## chalcopyrite ZnSiAs2
LDA results
calculated min. direct gap: 1.001 eV
measured: smallest direct gap = 2.13 eV (chalcopyrite, 298 K)

## GaAlB2N4 (space group P3m1)
LDA results
calculated min. direct gap: 4.083 eV

## Mo4S5Se3 (space group Cm), -3.6% biaxial strain in the (100) plane, other dimensions held
vdW-DF2 results
calculated min. direct gap: 1.246 eV

## Ag2FCl (space group P4/mmm)
MS2 results
calculated min. direct gap: 2.381 eV

## BAs (space group F-43m), keeping the BP lattice
PBEsol results
calculated min. direct gap: 3.495 eV
measured: unstrained BAs (F-43m): smallest direct gap = 4.12 eV (298 K, ellipsometry)

## CuGaO2 (space group Pna21), -1% biaxial strain in the (100) plane
HSE06 results
calculated min. direct gap: 1.327 eV
measured: unstrained CuGaO2 (Pna21): band gap = 1.47 eV (powder, diffuse reflectance absorption edge)

## BaAlSiH (space group P3m1)
HSE06@PBE results
calculated min. direct gap: 1.540 eV

## SnCdO2 (space group P4mm)
rev-vdW-DF2 results
calculated min. direct gap: 1.365 eV

## beta-NaS (space group P63/mmc)
GW (G0W0@PBEsol) results
calculated min. direct gap: 2.811 eV

## 4H-SiC, (11-20) biaxial strain, ε = +1.6%
PBE results
calculated min. direct gap: 3.187 eV
measured: unstrained SiC (3C, F-43m): smallest direct gap = 6.0 eV (298 K)

## HgZnSe2 (space group P3m1), under 0.5 GPa pressure
r2SCAN0 results
calculated min. direct gap: 1.200 eV

## inverse spinel MgGa2O4 (space group Imma), uniaxial strain ε = +1.5% along [001]
PBE results
calculated min. direct gap: 2.604 eV

## Li6GeWS8 (space group P-42m)
PBE results
remark: doubtful: the gap is so narrow that the bands may be crossed or inverted
calculated min. direct gap: 0.312 eV

## otavite (CdCO3) (space group R-3c)
PBE results
calculated min. direct gap: 3.614 eV

## monoclinic HfO2 (space group P21/c)
rev-vdW-DF2 results
calculated min. direct gap: 4.165 eV
measured: smallest direct gap = 5.61 eV (monoclinic, powder, 300 K, diffuse reflectance)

## HgZn3S4 (space group P3m1), (0001) biaxial strain, ε = +1.5%
HSE06@PBE results
calculated min. direct gap: 1.740 eV